CsPbBr3 (cesium lead bromide) [Amm2] by HSE06@PBE -> calculated band gap 2.24 eV
HfNbCN [P-6m2], neutral V_N, cell size N_atoms = 32 by GGA-PBEsol -> density of states within about 0.4 eV of the Fermi level 0.262 states/eV per atom
(0001)-oriented β-Si3N4 surface, 7.3 Å thin film by PET-MAD-S 1.6 (machine-learned potential) -> surface energy 2.99 J/m2; vs experiment: Si3N4 (phase not stated): mean surface energy = 1.8 J/m² (clean powder surface)
Ag2InGaSe4 (silver indium gallium selenide) [I-4], (100)-oriented surface, 12.0 Å thin film by HSE06@PBE -> calculated smallest direct gap 1.462 eV; vs experiment: bulk AgGa0.5In0.5Se2 (alloy, I-42d): band gap = 1.4 eV (optical transmission edge)